Simulation summary

* molybdenum monophosphide (space group Pnma): r2SCAN meta-GGA (remark: without LO-TO splitting) highest Γ-point phonon frequency 409 cm^-1; vs experimental value: MoP (P-6m2): highest zone-centre phonon = 409 cm⁻¹ (single crystal, Raman at room temperature)
* NbRu5 (space group P-62m): r2SCAN meta-GGA DOS within ~0.2 eV of E_F 0.983 states/eV per atom, directionally averaged bare plasma frequency 5.185 eV, in-plane Drude plasma frequency 4.834 eV, Drude plasma energy ħω_p along the c axis 5.824 eV, mean ρ_0 × λ over crystal directions 7.424 10⁻¹⁶ Ω m², ρ_0λ within the basal plane 8.314 10⁻¹⁶ Ω m²
* CdHgZn2Te4 (space group P-42m): r2SCAN meta-GGA m_e* 0.07 m_e
* Mg2CdZn2Te5 (space group Imm2): PET-OMat-S (machine-learned potential) bulk modulus B 37 GPa
* C2GeSi7 (space group R3m): HSE06 hybrid DFT DOS within ~0.2 eV of E_F 0.068 states/eV per atom
* wurtzite GaN (space group P63mc), +1% biaxial strain in the (11-20) plane: GGA-PBEsol elastic strain energy 2.716 meV per atom, mean in-plane stress (negative in compression) 3.802 GPa
* SrMgAgSn2 (space group I-4m2), uniaxially strained by +1.5% along [001]: r2SCAN meta-GGA DOS within ~0.2 eV of E_F 0.214 states/eV per atom, elastic strain energy 1.563 meV per atom, uniaxial stress (+ tensile, − compressive) 1.255 GPa
* chalcopyrite zinc germanium diarsenide (space group I-42d): LC-ωPBE theoretical E_g (direct) 5.809 eV; vs experimental value: band gap = 1.16 eV (chalcopyrite)
* CsKRbIrH6 (space group F-43m): GGA-PBEsol modulus of rigidity (Hill average) 11.64 GPa, Young's modulus (Voigt–Reuss–Hill average) 30.33 GPa, maximum zone-centre vibrational frequency of the computational cell 2065 cm^-1, VRH Poisson's ratio 0.303, longitudinal wave velocity of the polycrystalline aggregate 2.973 km/s, speed of sound (shear waves, polycrystal) 1.580 km/s
* MgAlIn2 (space group I-4m2), (001) biaxial strain, ε = -3%: HSE06 hybrid DFT (remark: doubtful) elastic strain energy 13.70 meV per atom
* NiTi (space group P2_1/m), +3.6% shear deformation between [100] and [010]: HSE06 hybrid DFT theoretical bandgap 0.00 eV; vs experimental value: unstrained NiTi (martensite, P21/m): band gap = 0 eV (metallic, no gap)
* Cu2AlGaSe4 (space group I-4): HSE06 hybrid DFT theoretical E_g (direct) 1.784 eV
* BaSrMo2O8 (space group Pm): r2SCAN meta-GGA frequency of the lowest Γ-point optical mode (negative values denote imaginary frequencies) 45.68 cm^-1
* InSb3STe5 (space group Pm), keeping the BiSb3STe5 lattice: HISS theoretical bandgap 0.58 eV
* Pb3HgS2Te2 (space group P3m1): GGA-PBEsol theoretical bandgap 0.00 eV
* Sr3CaSe8 (space group P2): r2SCAN meta-GGA (remark: doubtful) m_e* 0.19 m_e
* 2H-TaS2 (space group P63/mmc): r2SCAN+D3(BJ) lattice parameter along the a axis 3.320 angstrom, unit cell dimension c 12.10 angstrom, calculated density 7.045 g/cc, mean nearest-neighbour distance 2.466 angstrom, shortest S–neighbor distance in the first coordination shell 2.466 angstrom, longest S bond length in the first coordination shell 2.466 angstrom; vs experimental value: a = 3.31, c = 12.1 Å (hexagonal, two-layer), density = 6.86 g/cm³ (hexagonal)
* CaZnVO4 (space group Imma): AM05 (remark: doubtful: it includes the strain energy of another functional's geometry) energy of mixing ΔE_mix (reference states: Ca2VO4 and Zn2VO4, both in space group Fd-3m) 11.13 meV per atom
* Ca4H7F (space group P-43m): MS2 hole conductivity effective mass (directional harmonic mean) 0.439 m_e, energy of mixing ΔE_mix (reference states: CaF2 and CaH2, both in space group Fm-3m) -1.313 meV per atom
* L12 TiPd3 (space group Pm-3m), (001) biaxial strain, ε = +2%: MEAM (force field) elastic strain energy 3.964 meV per atom, mean in-plane stress (negative in compression) 1.956 GPa
* B3 beryllium monosulfide: GGA-PBEsol (remark: without LO-TO splitting) highest Γ-point phonon frequency 577 cm^-1
* Zr4InGa (space group C2/m): HSE06 hybrid DFT average volume per atom 21.4 Å³ per atom
* GaAl2P2As (space group I-4m2), +4.5% biaxial strain in the (001) plane: r2SCAN meta-GGA elastic strain energy 33.18 meV per atom, mean in-plane stress (negative in compression) 5.349 GPa
* rubidium bisulfide (space group Cmcm), +2% (001) biaxial strain, out-of-plane dimension fixed: r2SCAN+D3(BJ) static relative permittivity 5.8